Calculated properties

r2SCAN+rVV10 run on orthorhombic cesium protactinium fluoride (Cs2PaF7) in No. 67 finished: net magnetic moment = 0.0 μB/atom
r2SCAN+rVV10 run on BiAuBr6 in C2/c finished: net magnetic moment = 0.0 μB/atom
r²SCAN run on monoclinic HMnO2 in No. 12 finished: net magnetic moment = 0.0 μB/atom
HSE06+D3 run on trigonal BSTa in No. 164 finished: net magnetic moment = 0.0 μB/atom
r²SCAN run on cubic palladium arsenide (PdAs3) in No. 204 finished: net magnetic moment = 0.0 μB/atom
r2SCAN+D4 run on tetragonal mercury iodide (HgI) in No. 139 finished: net magnetic moment = 0.0 μB/atom
r2SCAN+rVV10 run on orthorhombic sodium palladium arsenide (Na2PdAs2) in No. 63 finished: net magnetic moment = 0.0 μB/atom
PBE run on AlB2-type B2U finished: net magnetic moment = 0.0 μB/atom
PBE run on tetragonal B2Mn5Si in No. 140 finished: net magnetic moment = 1.0 μB/atom; vs observed: saturation moment per atom = 0.7664 μB (polycrystal, 5 K, SQUID magnetometry)
r²SCAN run on NiInSn2 in P4/nmm finished: net magnetic moment = 0.0 μB/atom
HSEsol run on NaSnN in P63mc finished: net magnetic moment = 0.0 μB/atom
r2SCAN+rVV10 run on tetragonal CsF2LuO in No. 123 finished: net magnetic moment = 0.0 μB/atom
HSE06 run on monoclinic lithium nickel iron oxide (LiNi2FeO4) in No. 10 finished: net magnetic moment = 0.0 μB/atom
HSE06 run on stillwellite-type BO5PPb finished: net magnetic moment = 0.0 μB/atom
vdW-DF3-opt2 run on monoclinic P2SSe2 in No. 8 finished: net magnetic moment = 0.0 μB/atom
HSE06 run on Lu3ZnGa3Si2O14 in P321 finished: net magnetic moment = 0.0 μB/atom